DFT results

| Compound | Symmetry | System | lab value | Functional | Result |
|---|---|---|---|---|---|
| TiNb7 | I4/mmm | point defect Cr_Nb (site 2 of 3), 1 in 28 | - | DFT-r2SCAN | cell parameter a 4.649 angstrom; unit-cell edge length c 13.10 angstrom; average of the 8 shortest interatomic distances from the doping site 2.761 angstrom; change in average atomic volume -1.144 % |
| TaWMoP3 | R3 | Hf substituting for W, 1 in 4 | - | DFT-r2SCAN | cell parameter a 5.690 angstrom; unit-cell edge length c 9.722 angstrom; average of the 6 shortest interatomic distances from the doping site 2.547 angstrom; change in average atomic volume 1.835 % |
| Sr3Ag9In2 | C2/m | point defect Al_In, 1 in 4 | - | DFT-r2SCAN | cell parameter a 14.81 angstrom; lattice parameter b 9.761 angstrom; unit-cell edge length c 4.739 angstrom; average of the 8 shortest interatomic distances from the doping site 2.892 angstrom; change in average atomic volume -1.049 % |
| YAg2GaAl | P4/nmm | - | - | DFT-r2SCAN | cell parameter a 4.178 angstrom; unit-cell edge length c 11.27 angstrom; theoretical density 6.779 g/cm³; mean nearest-neighbour (NN) spacing 2.682 angstrom; shortest interatomic contact 2.496 angstrom |
| Nb2CuAl3 | P63/mmc | - | - | DFT-r2SCAN | cell parameter a 5.123 angstrom; unit-cell edge length c 7.952 angstrom; theoretical density 6.069 g/cm³; mean nearest-neighbour (NN) spacing 2.621 angstrom; average distance from Nb to its 16 nearest neighbors 2.986 angstrom |
| Mo5RuAl2 | P-4m2 | point defect Cd_Al, 1 in 8 | - | DFT-r2SCAN | cell parameter a 4.928 angstrom; unit-cell edge length c 4.956 angstrom; average of the 12 shortest interatomic distances from the doping site 2.808 angstrom; change in average atomic volume 0.911 % |
| V2NAs | P63/mmc | Sn substituting for V, 1 in 16 | - | DFT-r2SCAN | cell parameter a 3.123 angstrom; unit-cell edge length c 11.54 angstrom; average of the 3 shortest interatomic distances from the doping site 2.390 angstrom; change in average atomic volume 4.805 % |
| PtIn2 | Fm-3m | - | a = 6.36 Å (CaF2 type), density 10.94 g/cm³ (damiaoite) | DFT-r2SCAN | cell parameter a 6.409 angstrom; theoretical density 10.72 g/cm³; mean nearest-neighbour (NN) spacing 2.775 angstrom; average distance from In to its 4 nearest neighbors 2.775 angstrom |
| Fe2Ge3 | P-4c2 | - | a = 5.599, c = 8.953 Å (single crystal, 298 K, single-crystal X-ray diffraction) | DFT-r2SCAN | cell parameter a 5.486 angstrom; unit-cell edge length c 8.887 angstrom |
| rock-salt gallium mononitride | - | point defect B_Ga, 1 in 27 | - | DFT-r2SCAN | cell parameter a 4.224 angstrom; average of the 6 shortest interatomic distances from the doping site 1.972 angstrom; change in average atomic volume 0.508 % |
| Mg4La2PtCu | Amm2 | point defect Mn_Cu, 1 in 4 | - | DFT-r2SCAN | cell parameter a 8.293 angstrom; lattice parameter b 4.339 angstrom; unit-cell edge length c 10.40 angstrom; average of the 9 shortest interatomic distances from the doping site 2.859 angstrom; change in average atomic volume -0.176 % |
| Ba8Au2P | C2/m | - | - | DFT-PBEsol | cell parameter a 13.93 angstrom; lattice parameter b 9.927 angstrom; unit-cell edge length c 7.807 angstrom; theoretical density 4.931 g/cm³; mean nearest-neighbour (NN) spacing 3.141 angstrom; lattice angle β of the conventional cell 108.0 deg |
| Ca2SnBiO6 | R3 | - | - | DFT-r2SCAN | cell parameter a 5.729 angstrom; unit-cell edge length c 14.64 angstrom |
| Ca2Ni4ZnP3 | C222 | S substituting for P (5-fold site), 1 in 9 | - | DFT-r2SCAN | cell parameter a 5.583 angstrom; lattice parameter b 5.571 angstrom; unit-cell edge length c 9.356 angstrom; average of the 5 shortest interatomic distances from the doping site 2.452 angstrom; change in average atomic volume 0.447 % |
| ilmenite magnesium titanium trioxide | - | point defect Rh_Ti, 1 in 8 | - | DFT-r2SCAN | cell parameter a 5.058 angstrom; unit-cell edge length c 13.90 angstrom; average of the 6 shortest interatomic distances from the doping site 2.004 angstrom; change in average atomic volume 0.270 % |
| YFe2GeP | I4mm | - | - | DFT-PBEsol | cell parameter a 3.884 angstrom; unit-cell edge length c 9.612 angstrom; theoretical density 6.969 g/cm³; mean nearest-neighbour (NN) spacing 2.376 angstrom; shortest interatomic contact 2.185 angstrom |
| zircon-type gadolinium orthovanadate | - | point defect Pt_V, 1 in 6 | - | DFT-PBEsol | cell parameter a 7.189 angstrom; unit-cell edge length c 6.396 angstrom; average of the 4 shortest interatomic distances from the doping site 1.874 angstrom; change in average atomic volume 1.496 % |
| VSe5 | - | Ti substituting for V in a sheet, 1 in 6 | - | DFT-r2SCAN | cell parameter a 3.577 angstrom; lattice parameter b 12.10 angstrom; thickness d from the bottommost to the topmost atom 4.876 angstrom; average of the 8 shortest interatomic distances from the doping site 2.638 angstrom; change in the in-plane area per atom 0.160 % |
| hP12-WB2 | P63/mmc | Ge substituting for W, 1 in 16 | - | DFT-r2SCAN | cell parameter a 3.007 angstrom; unit-cell edge length c 14.08 angstrom; average of the 10 shortest interatomic distances from the doping site 2.448 angstrom; change in average atomic volume 0.637 % |
| 3R-silver indium oxide | - | point defect Ga_In, 1 in 7 | - | DFT-r2SCAN | cell parameter a 3.240 angstrom; unit-cell edge length c 18.90 angstrom; average of the 6 shortest interatomic distances from the doping site 2.020 angstrom; change in average atomic volume -2.918 % |
| GaAlSb2 | C222 | - | - | DFT-r2SCAN | cell parameter a 6.154 angstrom; lattice parameter b 18.48 angstrom; unit-cell edge length c 6.156 angstrom |
| AgCuAl2Se4 | I-42m | - | - | DFT-r2SCAN | cell parameter a 5.595 angstrom; unit-cell edge length c 11.77 angstrom |
| TiMoSi3C5 | P3m1 | In substituting for Mo, 1 in 4 | - | DFT-r2SCAN | cell parameter a 3.146 angstrom; unit-cell edge length c 13.47 angstrom; average of the 4 shortest interatomic distances from the doping site 2.187 angstrom; change in average atomic volume 1.230 % |
| Pb5MgTe3Se3 | P4/mmm | - | - | DFT-HSE06 | cell parameter a 4.475 angstrom; unit-cell edge length c 18.58 angstrom; theoretical density 7.501 g/cm³; mean nearest-neighbour (NN) spacing 3.015 angstrom; mean nearest-neighbour (NN) separation for tellurium 2.939 angstrom |
| zinc telluride | - | point defect Cl_Te, 6.25% Cl | - | DFT-r2SCAN | cell parameter a 6.111 angstrom; average of the 4 shortest interatomic distances from the doping site 2.650 angstrom; change in average atomic volume -0.123 % |
| Mg2BiAsO6 | Cmcm | - | - | DFT-r2SCAN | cell parameter a 7.894 angstrom; lattice parameter b 12.28 angstrom; unit-cell edge length c 5.399 angstrom |
| MnFeCo2Ni4 | C2/m | point defect Ti_Mn, 1 in 4 | - | DFT-PBEsol | cell parameter a 8.568 angstrom; lattice parameter b 4.940 angstrom; unit-cell edge length c 4.967 angstrom; average of the 12 shortest interatomic distances from the doping site 2.491 angstrom; change in average atomic volume 0.764 % |
| K2AuBr4 | P4/mmm | - | - | DFT-r2SCAN | cell parameter a 7.501 angstrom; unit-cell edge length c 4.270 angstrom |
| Sr7Pd2Ag2 | Imm2 | - | - | DFT-r2SCAN | cell parameter a 4.396 angstrom; lattice parameter b 16.79 angstrom; unit-cell edge length c 10.38 angstrom |
| YScHf2P4 | P2/m | - | - | DFT-r2SCAN | cell parameter a 6.532 angstrom; lattice parameter b 3.774 angstrom; unit-cell edge length c 6.596 angstrom |
| CsPO2H2 | Pnma | point defect N_P, 1 in 8 | - | DFT-HSE06 | cell parameter a 8.662 angstrom; lattice parameter b 6.630 angstrom; unit-cell edge length c 8.122 angstrom; average of the 4 shortest interatomic distances from the doping site 1.193 angstrom; change in average atomic volume -1.067 % |
| M'-lutetium orthotantalate | - | point defect Pd_Lu, 1 in 4 | - | DFT-PBEsol | cell parameter a 4.937 angstrom; lattice parameter b 5.713 angstrom; unit-cell edge length c 5.161 angstrom; average of the 8 shortest interatomic distances from the doping site 2.385 angstrom; change in average atomic volume 3.195 % |